First-principles data

## Sn4Ta4TeSe3 (space group I4mm), -1% biaxial strain in the (001) plane
r2SCAN+SOC results
calculated band gap: 0.00 eV

## Zr6CrAs2 (space group P-62m), at 10 GPa
DFT-PBEsol results
calculated band gap: 0.00 eV

## InGaAl3Sb5 (space group R3m), -1.5% biaxial strain in the (0001) plane
hybrid DFT (HSE06) results
calculated band gap: 1.05 eV

## gamma-Au9In4, +3% biaxial strain in the (001) plane
hybrid DFT (HSE06) results
calculated band gap: 0.00 eV

## SrHg2InBi (space group C2/m), +2% biaxial strain in the (010) plane
DFT (r2SCAN) results
calculated band gap: 0.00 eV

## ScPd6Sb (space group P4/mmm), +1.2% biaxial strain in the (100) plane
DFT (r2SCAN) results
calculated band gap: 0.00 eV

## TaCoSe5 (space group Cmcm)
hybrid DFT (HSE06) results
calculated band gap: 0.00 eV

## TaFeN4 (space group P2_12_12)
PBEsol+DMFT results
calculated band gap: 0.00 eV

## CrSI (space group Pmmn)
GW (G₀W₀@HSE06) results
calculated band gap: 2.34 eV

## V4Os3Co (space group P4/mmm)
DFT-PBEsol results
calculated band gap: 0.00 eV

## Cu4Zn2SiGeSe6Te2 (space group Pm)
GAM results
calculated band gap: 0.00 eV

## ZrMoSe2Te2 (space group P-3m1)
v2-sregTM results
calculated band gap: 0.00 eV

## beta-Li3TaO4, at 2.5 GPa
hybrid DFT (HSE06) results
calculated band gap: 6.13 eV
experimental value: Li3TaO4 (C2/c) at ambient pressure: smallest direct gap 4.85 eV (diffuse reflectance)

## Ag7Al (space group Fmmm), +4.5% shear strain between [010] and [100]
DFT-PBEsol results
calculated band gap: 0.00 eV

## D022 NbAl3, +0.75% shear strain between [100] and [001]
HISS results
calculated band gap: 0.00 eV
experimental value: unstrained NbAl3 (tI8 (Al3Ti type), I4/mmm): band gap 0 eV (a metal, no gap)

## FeAu3C6N6 (space group P-31m)
hybrid DFT (HSE06) results
remark: doubtful: the run may have ended in a false, metastable or unconverged electronic or spin state
calculated band gap: 0.00 eV

## N (space group Cmcm), at 3 GPa
HSE06+D3 results
calculated band gap: 8.79 eV
experimental value: N2 (Pa-3): optical gap 8.5 eV (film, 6 K, VUV absorption)

## Ti3NiS6 (space group R-3), +3% uniaxial strain along [1-100], other dimensions held
AM05 results
calculated band gap: 0.00 eV
experimental value: unstrained Ni0.3333TiS2 (alloy): band gap 0 eV (a metal, no gap)

## tetragonal zircon BiVO4 (space group I41/amd), +1.2% biaxial strain in the (001) plane
mBJ+SOC results
calculated band gap: 2.94 eV

## La2Pd4Al3Si (space group P-4m2)
HISS results
calculated band gap: 0.00 eV

## ZnRhH6 (space group R-3)
TM results
calculated band gap: 0.00 eV

## Ge2Bi2Se5, sheet, -0.5% biaxial strain in its plane
DFT (r2SCAN) results
calculated band gap: 0.91 eV

## SiSn (space group P6_3mc), +3% biaxial strain in the (0001) plane, other dimensions held
DFT-PBEsol results
calculated band gap: 0.00 eV

## Cd3Zn2Te5 (space group Cm), +0.8% biaxial strain in the (100) plane
vdW-DF-cx results
calculated band gap: 0.82 eV
experimental value: Zn0.40Cd0.60Te (alloy, F-43m): band gap 1.84 eV (film, 4.5 K, exciton photoluminescence plus binding energy)